Cs₂FeVS₄ [F222] by HSE06 hybrid DFT => HSE06-calculated average altermagnetic (AM) splitting of opposite-spin bands 0.075 eV
InThMo₂N₅ [P4/nmm] by r2SCAN meta-GGA => cell volume per atom 13 Å^3/atom
HfHO [P4/nmm] by r²SCAN+rVV10 => elastic shear modulus 96 GPa, Young's modulus E 246 GPa
LiSr₄CuNi₂N₄ [Cmmm], double counting: fixed, bands: pbesol, kelvin: 600 by PBEsol+DMFT at 600 K with a fixed double counting => magnetic-ion share of the DMFT DOS at the gap edge where that share is smaller (0 if gapless or if a wide band sets the gap) 48 %
Cs2TiO3 [Cmce] by a learned potential, on a structure that the potential relaxed and DFT didn't => V_MLIP (MLIP-relaxed geometry, not DFT-relaxed) 22.01 Å^3/atom, E_f (MLIP energy and geometry, not DFT-relaxed) -2.618 eV/atom, ΔE_MLIP vs. competing phases (MLIP-relaxed, not DFT-relaxed) -28 meV/atom
zinc-blende magnesium telluride by r²SCAN+rVV10 => cell volume per atom 33 Å^3/atom [observed: MgTe (P63mc): volume 33.00 Å³/atom (diffraction)]
BeB₂C₂ [Pmc2₁] by HSE06 hybrid DFT => calculated smallest direct gap 1.90 eV
titanium dioxide(221) slab [Pn-3m] by r2SCAN meta-GGA => surface energy γ 0.7 J m⁻² [observed: TiO2 (rutile, P42/mnm): mean surface energy 2.2 J/m² (anhydrous surface)]
Sb5O7F9 [P1] by HSE06 hybrid DFT => E_f -1.8 eV/atom
ScAs3S6 [P21/m] by r²SCAN+rVV10 => calculated smallest direct gap 0.49 eV
CuScSnS₃ [Cmc2₁] by r²SCAN+rVV10 => volumetric mass density 4.50 g/cc, energy above the lowest-energy combination of other phases 29 meV/atom, cohesive energy 4.66 eV/atom
Li₅Fe₄SiO₄(PO₄)₃ [P1] by r²SCAN+U => largest atomic magnetic moment 3.34 Bohr magnetons, μ_0M_s 0.00 T, ferromagnetic stabilization energy relative to the lowest competing magnetic order -3 meV per magnetic atom
Te₂Se₂O₃ [P2₁] by r²SCAN+rVV10 => E_f -0.7 eV/atom
GaZrO₄ [P2₁/c] by r2SCAN meta-GGA => cell volume per atom 12 Å^3/atom
V₃Mn₄C₅(0001) slab [P-3m1] by r2SCAN meta-GGA => surface energy γ 1.6 J m⁻²
Fe2Ru3Al [P4/mmm] by r2SCAN meta-GGA => spin-spiral rotation angle per unit length 328 ° per nm, spin-spiral wavelength λ 11 Å, deviation from collinearity of the nearest mutually rotated spins in the spin spiral 69 °
AlC [R-3m] by r²SCAN+rVV10 => E_f -0.1 eV/atom
YZn₂MoO₆ [C2/m] by r2SCAN meta-GGA => calculated smallest direct gap 0.80 eV
Ca₂TiReO₆ [P2₁/c] by r2SCAN meta-GGA => elastic shear modulus 97 GPa, Young's modulus E 250 GPa
CaPd₂O₂(SeO₄) [P-1] by r2SCAN meta-GGA => E_f -1.3 eV/atom
CoNi₅Si₄ [P2₁/m] by r2SCAN meta-GGA (remark: the magnetic order is undecided) => net spin moment 0.0 Bohr magnetons per atom
Be3Al2C3 [P63/mmc] by r²SCAN+rVV10 => volumetric mass density 2.75 g/cc, energy above the lowest-energy combination of other phases 88 meV/atom, cohesive energy 5.46 eV/atom
Li₂Fe₃N₃ [P1] by r2SCAN meta-GGA => largest atomic magnetic moment 3.13 Bohr magnetons, μ_0M_s 0.00 T, ferromagnetic stabilization energy relative to the lowest competing magnetic order -331 meV per magnetic atom
Li₄IrO₄ [I4/m] by HSE06 hybrid DFT => calculated smallest direct gap 2.55 eV
Mn₂AuGa [I4/mmm] by r2SCAN meta-GGA => net spin moment 0.0 Bohr magnetons per atom
Y₂BiNiO₆ [P1] by r²SCAN+U+rVV10 => cell volume per atom 13 Å^3/atom
Ni₂FeSbO₆ [Pna2₁] by r²SCAN+U (remark: the magnetic order is undecided) => largest atomic magnetic moment 3.77 Bohr magnetons, μ_0M_s 0.00 T, ferromagnetic stabilization energy relative to the lowest competing magnetic order -61 meV per magnetic atom
FeAl₂Si₂ [C2/m] by r2SCAN meta-GGA => net spin moment 0.0 Bohr magnetons per atom
Na₂ZnBe₂O₄ [Cm] by r2SCAN meta-GGA => net spin moment 0.0 Bohr magnetons per atom
beta-Fe2O(PO4) [I41/amd] by HSE06 hybrid DFT => cell volume per atom 11 Å^3/atom [observed: volume 11.08 Å³/atom (293 K, diffraction)]
yttria [R-3c], no spin by r2SCAN meta-GGA => E_f -3.8 eV/atom [observed: Y2O3 (cubic, Ia-3): formation enthalpy -455.4 kcal/mol (298 K)]
CuV₂S₄ [F-43m] by DFT (PBEsol) => cell volume per atom 16 Å^3/atom